Calculated properties

compound  symmetry  theory  result  expt.
monoclinic FeN2F2  C2/m, monoclinic  r²SCAN+rVV10  highest spin moment in any atom-centred sphere 3.44 μB  -
tetragonal TiV  P4/nmm, tetragonal  r2SCAN meta-GGA  highest spin moment in any atom-centred sphere 1.58 μB  -
monoclinic Na2Pb3USe6  C2/m, monoclinic  r²SCAN+rVV10  highest spin moment in any atom-centred sphere 2.02 μB  -
tetragonal LiFeBr4  I-4, tetragonal  r²SCAN+U+rVV10  highest spin moment in any atom-centred sphere 3.90 μB  -
monoclinic NaVF4  P21/c, monoclinic  r²SCAN+U  highest spin moment in any atom-centred sphere 1.49 μB; min E(other magnetic orders) − min E(altermagnetic orders) -2.0 meV per magnetic atom  -
orthorhombic TaMnP  Pnma, orthorhombic  r2SCAN meta-GGA  highest spin moment in any atom-centred sphere 2.31 μB; average spin splitting within 1 eV below the valence band maximum 0.102 eV; mean spin-splitting energy over the first 1 eV of the unoccupied bands 0.075 eV; largest transport spin polarization 11 %  -
rhombohedral Tl3Y3NpS8  R-3m, rhombohedral  r²SCAN+rVV10  highest spin moment in any atom-centred sphere 2.93 μB  -
Rh2CrSn  I4/mmm  r2SCAN meta-GGA  highest spin moment in any atom-centred sphere 3.11 μB  -
orthorhombic CaCu2O3  Pmmn, orthorhombic  r2SCAN meta-GGA  highest spin moment in any atom-centred sphere 0.51 μB  ordered moment = 0.2 μB (orthorhombic pseudo-ladder, single crystal, for Cu, neutron diffraction)
orthorhombic Sc2TaCo2  Immm, orthorhombic  r2SCAN meta-GGA  highest spin moment in any atom-centred sphere 0.42 μB  -
orthorhombic VMn2Si6  C222, orthorhombic  r2SCAN meta-GGA  highest spin moment in any atom-centred sphere 1.18 μB; min E(other magnetic orders) − min E(altermagnetic orders) -107 meV per magnetic atom  -
Cr2Zn2Al7  C2/m  r2SCAN meta-GGA  highest spin moment in any atom-centred sphere 2.17 μB  -
tetragonal UB4 (uranium tetraboride)  P4/mbm, tetragonal  r2SCAN meta-GGA  highest spin moment in any atom-centred sphere 1.85 μB; min E(other magnetic orders) − min E(altermagnetic orders) -111 meV per magnetic atom  -
monoclinic Cu2Sc2Ge4O13  P21/m, monoclinic  r²SCAN+U  highest spin moment in any atom-centred sphere 0.72 μB; min E(other magnetic orders) − min E(altermagnetic orders) -10 meV per magnetic atom  -
orthorhombic FeRh14Zn  Amm2, orthorhombic  r2SCAN meta-GGA  highest spin moment in any atom-centred sphere 3.37 μB  -
ScCrV2O6  P1  r²SCAN+U  highest spin moment in any atom-centred sphere 2.41 μB  -
rhombohedral KRuF6 (potassium hexafluororuthenate(V))  R-3m, rhombohedral  r2SCAN meta-GGA  highest spin moment in any atom-centred sphere 1.62 μB  -
orthorhombic Sc8Co2In  Imm2, orthorhombic  r2SCAN meta-GGA  highest spin moment in any atom-centred sphere 1.17 μB; min E(other magnetic orders) − min E(altermagnetic orders) -9.3 meV per magnetic atom  -
triclinic Cu9Ti2O6(B2O5)2(BO3)2  P-1, triclinic  r²SCAN+U  highest spin moment in any atom-centred sphere 0.72 μB  -
monoclinic La2GaSi  P21/m, monoclinic  r2SCAN meta-GGA  highest spin moment in any atom-centred sphere 0.18 μB  -
cubic ZnCr2Se2S2  F-43m, cubic  r2SCAN meta-GGA  highest spin moment in any atom-centred sphere 2.77 μB; min E(other magnetic orders) − min E(altermagnetic orders) -37 meV per magnetic atom  -
trigonal Co3Si2O5(OH)4  P31m, trigonal  r²SCAN+U+rVV10  highest spin moment in any atom-centred sphere 2.60 μB  -
NiPd4Au2  Cmmm  r2SCAN meta-GGA  highest spin moment in any atom-centred sphere 1.12 μB  -
CrRh2Ir  Amm2  r2SCAN meta-GGA  highest spin moment in any atom-centred sphere 2.41 μB  -